Calculated properties

When O7P2V (P21) is calculated with r²SCAN+U, the volume is 12.6 Å3/atom. Experiment gives it a volume of 12.38 Å³/atom (diffraction).
We ran r²SCANh on As3Ge3K (Pnma) and found that its volume is 26.9 Å3/atom.
When copper monosulfide (F-43m) is calculated with r²SCAN+rVV10, the volume is 17.0 Å3/atom. Measurements on CuS (P63/mmc) find a volume of 17.01 Å³/atom (diffraction).
When NiPdGe (P4/nmm) is calculated with r2SCAN, the volume is 13.5 Å3/atom.
We ran r²SCAN+U+rVV10 on Cl6NbV (P-31m) and found that its volume is 24.5 Å3/atom.
When La4Ag2O (I4/mmm) is calculated with r2SCAN, the volume is 27.6 Å3/atom.
When P2Se6Sr2 (P21/c) is calculated with HSE06, the volume is 27.5 Å3/atom. Measurements on it find a volume of 26.68 Å³/atom (diffraction).
When cesium magnesium trichloride (P63/mmc) is calculated with r²SCAN+rVV10, the volume is 27.4 Å3/atom.